Calculated properties

Q: What does SOGGA give for Li3CdIr4Rh4Al4 (#215)?
A: The formation energy per atom is -0.46 eV per atom.

Task: estimate the r²SCAN result for In2Al4As5P (P3m1).
Answer: S-wave velocity of the polycrystalline material 3.018 km/s and θD from elastic constants 345.7 K

Q: What does WC give for MgZn5Se6 (#189) (remark: doubtful: it includes the strain energy of another functional's geometry)?
A: The formation energy per atom is -0.58 eV per atom.

Task: estimate the SG4 result for HgGaSbSe (#160).
Answer: lowest zone-center optical phonon frequency (negative if imaginary) 26.65 cm^-1

Q: What does MACE-MPA-0 (machine-learned potential) give for ordered TiTa0.5Nb0.5NiAl5 (#139) (remark: without LO-TO splitting)?
A: The top zone-centre optical mode is 365 cm^-1.

Task: estimate the r²SCAN result for InGa6N4As3 (R3m).
Answer: density 5.845 g/cm^3, nearest-neighbor distance averaged over all atoms 2.069 Å, lattice constant a 3.582 Å, unit-cell edge length c 62.43 Å and N-site bond length averaged over the 4 nearest neighbours 2.097 Å

Q: What does LDA give for Mg3MnO4 (#47) (-0.8% (010) biaxial strain)?
A: The calculated bandgap energy is 1.28 eV.

Q: What does HSE give for TiIrO4 (#65) (remark: doubtful: it includes the strain energy of another functional's geometry)?
A: The E − E(I41md ordering) is 2.741 meV atom⁻¹.

Q: What does GGA-PBEsol give for ordered Sr0.2Ba0.8Se0.8S0.2 (#71) (remark: doubtful)?
A: The effective mass of electrons is 0.39 m0.

Q: What does GGA-PBEsol give for LiIrF6 (#166)?
A: The average DOS within approximately ±0.2 eV of the Fermi level is 0.784 states/eV per atom, the spin polarisation near the Fermi level is -99.94 % and the highest spin magnetic moment among all atomic sites is 1.213 Bohr magnetons.

Q: What does r²SCAN give for Cu5Sn (#65) (external pressure of 16 GPa)?
A: The lattice constant a is 3.715 Å, the unit-cell edge length b is 10.48 Å, the unit-cell edge length c is 3.704 Å, the density is 10.05 g/cm^3, the nearest-neighbor distance averaged over all atoms is 2.493 Å and the shortest center-to-vertex distance in the Sn coordination polyhedron is 2.593 Å.

Task: estimate the rVV10 result for C28H30O2S2 (#2) (external pressure of 2 GPa) (remark: doubtful: the cell isn't fully relaxed; without LO-TO splitting).
Answer: top zone-centre optical mode 3136 cm^-1

Task: estimate the vdW-DF2 result for RbTlHg2Sb2 (P-3m1).
Answer: calculated bandgap energy 0.00 eV

Task: estimate the PBEsol+DMFT result for Ir4Ni (#12) (external pressure of 8 GPa).
Answer: largest screened d-shell local moment in the paramagnetic phase 0.162 Bohr magnetons, maximum instantaneous local moment of a d shell 1.055 Bohr magnetons and quasiparticle mass renormalization 1.174

Task: estimate the optB88-vdW result for RbZnAs (#194) (remark: doubtful: the gap is so narrow that the bands may be crossed or inverted).
Answer: calculated Eg (direct) 0.139 eV

Task: estimate the r²SCAN result for ZrTi6Sn4 (R-3m) (-1% biaxial strain in the (0001) plane).
Answer: lattice constant a 5.648 Å, unit-cell edge length c 22.67 Å, density 6.786 g/cm^3, nearest-neighbor distance averaged over all atoms 2.808 Å, shortest center-to-vertex distance in the Ti coordination polyhedron 2.761 Å and longest center-to-vertex distance in the Ti coordination polyhedron 3.183 Å

Task: estimate the r²SCAN result for PbSn2ZnS4 (#25).
Answer: lattice constant a 3.968 Å, unit-cell edge length b 5.741 Å, unit-cell edge length c 8.450 Å, density 5.505 g/cm^3 and nearest-neighbor distance averaged over all atoms 2.669 Å

Q: What does PET-OMat-S (machine-learned potential) give for Au2AgSb (#123)?
A: The elastic constant C11 is 117.0 GPa, the elastic constant C12 is 68.10 GPa, the elastic constant C13 is 89.14 GPa, the elastic constant C33 is 116.6 GPa and the elastic constant C44 is 16.95 GPa.

Task: estimate the r²SCAN result for ordered IrPSe0.75S0.25 (#146).
Answer: calculated bandgap energy 1.82 eV

Q: What does HSE06+D3(BJ) give for ZrNAt (#59)?
A: The atomic volume is 23.9 Å³ per atom.

Q: What does vdW-DF2 give for LaScOS2 (#129)?
A: The effective mass of electrons is 0.61 m0.

Task: estimate the PET-OMat-S (machine-learned potential) result for CsNaTlBi (R3m).
Answer: lowest zone-center optical phonon frequency (negative if imaginary) 36.66 cm^-1

Task: estimate the WC result for HfNiC2 (P4/nmm).
Answer: average DOS within approximately ±0.2 eV of the Fermi level 0.275 states/eV per atom

Q: What does SevenNet-0 (machine-learned potential) give for ordered LiGaS1.5Te0.5 (#5)?
A: The VRH shear modulus G is 14.75 GPa, the Hill Young's modulus EH is 38.81 GPa, the ν (Hill average) is 0.316, the polycrystalline longitudinal elastic wave velocity vl is 3.980 km/s, the S-wave velocity of the polycrystalline material is 2.065 km/s and the θD from elastic constants is 243.3 K.

Task: estimate the r²SCAN+rVV10+SOC result for HfZrTi6Mn4 (I4/mmm) (at 15 GPa) (remark: doubtful: the average over energy may be far from the value at the Fermi level itself, and can even change the other way).
Answer: average DOS within approximately ±0.4 eV of the Fermi level 1.032 states/eV per atom

Q: What does GGA-PBEsol give for Au2Pb3 (#194) (-0.5% (0001) biaxial strain)?
A: The atomic volume is 26.3 Å³ per atom.

Q: What does PET-OMAD-S (machine-learned potential) give for Mg3Pb3Cu4In4 (Cm) (Cm order with 38% unlike pairs)?
A: The atomic volume is 21.1 Å³ per atom.

Q: What does GLLB-SC give for ordered Al0.5Ga0.5Te (#8) (+1.5% (001) biaxial strain)?
A: The harmonic average of the effective mass of holes over crystal directions is 0.350 m0.

Task: estimate the r²SCAN result for SnCdSe2 (P4/mmm).
Answer: atomic volume 25.0 Å³ per atom

Task: estimate the GGA-PBEsol result for Ge4RuP4 (#1) (-2.25% [100] uniaxial strain, lateral dimensions fixed).
Answer: harmonic average of the effective mass of holes over crystal directions 0.564 m0, strain energy Es 5.685 meV atom⁻¹ and longitudinal stress in uniaxial tension (+) or compression (−) -4.410 GPa

Q: What does rSCAN give for SnGe3 (R3m)?
A: The average DOS within approximately ±0.2 eV of the Fermi level is 0.034 states/eV per atom.

In the lab, FeTaTe3 (P21) shows a volume of 25.28 Å³/atom (diffraction).
Task: estimate the rev-vdW-DF2 result for FeTaTe3 (P21/m) (spins alternating (010) planes).
Answer: atomic volume 25.5 Å³ per atom